{"formula": "tetragonal Al₂BAs₃", "sg": "I-4m2, No. 119", "case": "-1.5% isotropic strain within the (001) plane", "xc": "DFT (r2SCAN)", "remark": "without LO-TO splitting", "highest optical phonon frequency at Γ [cm⁻¹]": 600}
{"formula": "monoclinic Zn₄S₂SeTe", "sg": "C2/m, No. 12", "xc": "PET-OMat-S (machine-learned potential)", "remark": "without LO-TO splitting", "highest optical phonon frequency at Γ [cm⁻¹]": 226}
{"formula": "Li4TiS4", "sg": "I-42m", "xc": "hybrid DFT (HSE06)", "remark": "without LO-TO splitting", "highest optical phonon frequency at Γ [cm⁻¹]": 503}
{"formula": "monoclinic BiSbAlS₄Br", "sg": "Cm, No. 8", "xc": "SevenNet-l3i5+D3(BJ) (machine-learned potential)", "remark": "without LO-TO splitting", "highest optical phonon frequency at Γ [cm⁻¹]": 336}
{"formula": "tetragonal Li₄NI", "sg": "P4/nmm, No. 129", "xc": "HSE06+D3", "remark": "without LO-TO splitting", "highest optical phonon frequency at Γ [cm⁻¹]": 750}
{"formula": "monoclinic HfZrS₂Te₂", "sg": "Cm, No. 8", "case": "+2% (100) biaxial strain, out-of-plane dimension fixed", "xc": "r²SCAN+D3(BJ)", "remark": "without LO-TO splitting", "highest optical phonon frequency at Γ [cm⁻¹]": 298}
{"formula": "monoclinic CdZn₂HgSeTe₃", "sg": "Cm, No. 8", "case": "+2% isotropic strain within the (001) plane", "xc": "hybrid DFT (HSE06)", "remark": "without LO-TO splitting", "highest optical phonon frequency at Γ [cm⁻¹]": 174}
{"formula": "hexagonal TiSi", "sg": "P6₃/mmc, No. 194", "xc": "vdW-DF-C09", "remark": "without LO-TO splitting", "highest optical phonon frequency at Γ [cm⁻¹]": 441}
{"formula": "trigonal CaBe₅As₄", "sg": "P-3m1, No. 164", "xc": "PET-MAD-S 1.6 (machine-learned potential)", "remark": "without LO-TO splitting", "highest optical phonon frequency at Γ [cm⁻¹]": 503}
{"formula": "tetragonal HfV₂N", "sg": "P4/nmm, No. 129", "xc": "PET-OMat-S (machine-learned potential)", "remark": "without LO-TO splitting", "highest optical phonon frequency at Γ [cm⁻¹]": 510}
{"formula": "Ru3Ga", "sg": "Fm-3m", "case": "on the lattice of Fe3Ga", "xc": "HSE12s", "remark": "without LO-TO splitting", "highest optical phonon frequency at Γ [cm⁻¹]": 242}
{"formula": "Ba3Sr4O7", "sg": "Immm", "xc": "DFT (r2SCAN)", "remark": "without LO-TO splitting", "highest optical phonon frequency at Γ [cm⁻¹]": 441}
{"formula": "InTe-II", "case": "-3% strain along the [111] axis, no transverse cell relaxation", "xc": "N12", "remark": "without LO-TO splitting", "highest optical phonon frequency at Γ [cm⁻¹]": 84}
{"formula": "monoclinic La₂Rh₂Ag", "sg": "P2/m, No. 10", "xc": "DFT (PBEsol)", "remark": "doubtful: it relaxed to a cell whose proportions differ from the given one's by over 8%; without LO-TO splitting", "highest optical phonon frequency at Γ [cm⁻¹]": 170}
{"formula": "monoclinic Pd₃PtPb₄", "sg": "Pm, No. 6", "xc": "PET-MAD-S 1.6 (machine-learned potential)", "remark": "without LO-TO splitting", "highest optical phonon frequency at Γ [cm⁻¹]": 140}
{"formula": "HgZn3Se4", "sg": "P-43m", "xc": "hybrid DFT (HSE06)", "remark": "without LO-TO splitting", "highest optical phonon frequency at Γ [cm⁻¹]": 204}
{"formula": "antiperovskite Gd₃AlC", "case": "-2.4% isotropic strain within the (001) plane", "xc": "HSEsol", "remark": "without LO-TO splitting", "highest optical phonon frequency at Γ [cm⁻¹]": 295}
{"formula": "orthorhombic SO₂", "sg": "P2₁2₁2₁, No. 19", "case": "pressure: 4 GPa", "xc": "rVV10", "remark": "without LO-TO splitting", "highest optical phonon frequency at Γ [cm⁻¹]": 1227, "measured": "SO2 (Aea2) at ambient pressure: highest zone-centre phonon = 1322 cm⁻¹ (infrared absorption)"}
{"formula": "chalcopyrite AgInTe₂", "xc": "DFT (PBEsol)", "remark": "without LO-TO splitting", "highest optical phonon frequency at Γ [cm⁻¹]": 165, "measured": "highest zone-centre phonon = 168 cm⁻¹ (far-infrared reflectivity)"}
{"formula": "tetragonal MgZn₂Se₃", "sg": "P-4m2, No. 115", "xc": "PET-OMAD-S (machine-learned potential)", "remark": "without LO-TO splitting", "highest optical phonon frequency at Γ [cm⁻¹]": 336}
{"formula": "rhombohedral MgPb₃SnS₅", "sg": "R3m, No. 160", "case": "uniaxial strain ε = -3.6% along [0001]", "xc": "PET-OMAD-S (machine-learned potential)", "remark": "without LO-TO splitting", "highest optical phonon frequency at Γ [cm⁻¹]": 275}
{"formula": "BaSr2Sb2", "sg": "P-3m1", "xc": "DFT (PBEsol)", "remark": "without LO-TO splitting", "highest optical phonon frequency at Γ [cm⁻¹]": 133}
{"formula": "GaAl2As3", "sg": "P31m", "xc": "GFN1-xTB (tight binding)", "remark": "without LO-TO splitting", "highest optical phonon frequency at Γ [cm⁻¹]": 342}
{"formula": "cubic TaW₂Ru", "sg": "F-43m, No. 216", "xc": "DFT (PBEsol)", "remark": "without LO-TO splitting", "highest optical phonon frequency at Γ [cm⁻¹]": 196}